First-principles data

WMoS2Te2 (space group P3m1), neutral Mo vacancy, 24-atom cell, from the pure elements by PBE+D3(BJ) → ΔE_f 4.1 eV
Zr2NbC2N (space group P-3m1) by DFT-r2SCAN → average DOS within approximately ±0.4 eV of the Fermi level 0.248 states/eV per atom
InGa2Al2As5 (space group R3m), Sn substituting for As (next to 4 Al), 1 in 20 by DFT-PBEsol → a-axis lattice constant 4.076 Å, c-axis length 50.30 Å, avg. dopant–NN distance (4 neighbors) 2.613 Å, per-atom volume change ΔV/V_0 1.389 %
HfZrSi2 (100) surface (space group P21/m), slab thickness = 10.6 Å by DFT-PBE → average DOS within approximately ±0.2 eV of the Fermi level 0.519 states/eV per atom
Al3InGa2P2Sb4 (space group C2) by DFT-PBEsol → G_H 32.03 GPa, VRH Young's modulus 81.48 GPa, maximum zone-centre phonon frequency ω_max of the modelled cell 371.8 1/cm, ΔE_mix vs. I-4m2 In2GaPSb2 and I-4m2 Al2GaPSb2 0.357 meV atom⁻¹, ν_VRH 0.272, empirically estimated Vickers hardness 4.836 GPa
ScGe2SbSe5 (space group P3m1), isolated sheet, layer count 1 by rev-vdW-DF2 → theoretical direct gap E_g,dir 0.771 eV
HfZrS4 (space group P2/m), isolated sheet, 3-layer-thick film by HSE06@PBE → theoretical band gap 1.9 eV
InAlO3 (space group R32) by DFT-PBEsol → effective mass of electrons 0.26 m_0
SnSSe (110) surface (space group Imma), slab thickness = 5.3 Å by LAK → electron affinity (EA) 4.5 eV
Si5C3Ge2 (space group C2), neutral C antisite on the Ge site, 30-atom cell, μ_i = μ_i(pure element) by DFT (LDA) (remark: doubtful: it includes the strain energy of another functional's geometry) → ΔE_f 0.6 eV
BiSbSe3 (space group R3m), sheet, 1 layer by PBEsol+D3(BJ) → theoretical band gap 0.8 eV
ThCr2Si2-type BaPd2As2 by PET-OMAD-S (machine-learned potential) → volume per atom 21 A^3/atom
θ-Al2O3 (space group C2/m) by PET-OMAD-S (machine-learned potential) → volume per atom 9 A^3/atom; vs observed: volume = 9.37 Å³/atom (diffraction)
NiPS3, sheet by DFT-r2SCAN (remark: not the ground state) → maximum atom-resolved spin moment 1.393 Bohr magnetons
Na2HgO2 (space group I4/mmm) by DFT-PBE → volume per atom 16 A^3/atom; vs observed: volume = 15.49 Å³/atom (diffraction)
Ge5Si (11-20) surface (space group P3m1), 8.1 Å thick hydrogen-passivated film by DFT-PBEsol → IP 4.5 eV
Sn5C3 (space group P-43m), Si on the C site, dopant: Si, 16.7% by rev-vdW-DF2 → average DOS within approximately ±0.4 eV of the Fermi level 0.264 states/eV per atom
Tl3AsSe3 (space group R3m), Ti substituting for Tl, 1 in 12 by B3LYP → theoretical largest energy gap near the Fermi level 1.645 eV, theoretical gap between the highest occupied and lowest unoccupied levels 1.645 eV, net spin magnetic moment per cell 1 Bohr magnetons, maximum atom-resolved spin moment 0.771 Bohr magnetons; vs observed: undoped Tl3AsSe3 (R3m): band gap = 1.3 eV
W2MoCrN4 (space group Cm) by DFT-PBE → average DOS within approximately ±0.2 eV of the Fermi level 0.564 states/eV per atom, spin polarization P close to the Fermi level 21.15 %, maximum atom-resolved spin moment 1.592 Bohr magnetons
Pt2AgCu3 (space group Amm2), (010) surface, 7.4 Å film by rev-vdW-DF2 (remark: doubtful) → average DOS within approximately ±0.2 eV of the Fermi level 0.386 states/eV per atom
WMoN2 (11-20) surface (space group P3m1), slab thickness = 5.8 Å by DFT-PBEsol → surface energy σ 1.6 J/m²
B1 LiCl (110) surface, slab thickness = 9.0 Å by WC → theoretical band gap 5.2 eV; vs observed: bulk LiCl (NaCl structure, Fm-3m): band gap = 9.5 eV (approximate value)
Sn2Sb2SeTe4 (010) surface (space group Cm), slab thickness = 9.1 Å by DFT-PBEsol → surface energy σ 0.3 J/m²
In2GaP2Sb (11-20) surface (space group P3m1), slab thickness = 6.4 Å by DFT-HSE06 → electron affinity (EA) 4.3 eV
pyrite-type AuSb2 (001) surface, slab thickness = 6.8 Å by r²SCAN+D4 (remark: doubtful: the cells may differ in a second way, such as a distortion that only some of them made, so their differences needn't come from the stated change) → vacuum work function 4.7 eV
wurtzite GaP (11-20) surface, slab thickness = 5.8 Å by HSE06@PBE → electron affinity (EA) 4.3 eV; vs observed: GaP (zincblende, F-43m): electron affinity = 3.8 eV (298 K)
AgCuSn (001) surface (space group I4/mmm), slab thickness = 18.9 Å by DFT (LDA) → average DOS within approximately ±0.2 eV of the Fermi level 0.321 states/eV per atom
GaAl4As5 (100) surface (space group I-4), slab thickness = 18.0 Å by DFT-PBE → electron affinity (EA) 4.3 eV
TiNbSi4 (110) surface (space group F222), slab thickness = 6.2 Å by DFT (LDA) → vacuum work function 4.4 eV
Y2ScGaN4 (space group Cm) by PW91 → theoretical direct gap E_g,dir 1.299 eV
β-Si3N4, S on the N site (site 1 of 2), substitution level 1/16 by DFT-PBE → a-axis lattice constant 7.770 Å, c-axis length 2.984 Å, avg. dopant–NN distance (3 neighbors) 2.142 Å, per-atom volume change ΔV/V_0 4.918 %
TaV3 (space group Fm-3m) by DFT-PBEsol → theoretical band gap 0.0 eV